SiGe (space group Pmma) by Tersoff (force field) (remark: without LO-TO splitting) => ω<sub>max</sub>(Γ) 511 cm-1 [experiment: Si0.5Ge0.5 (diamond-type random alloy, Fd-3m): highest zone-centre phonon = 490 cm⁻¹ (film, 300 K, Raman scattering)]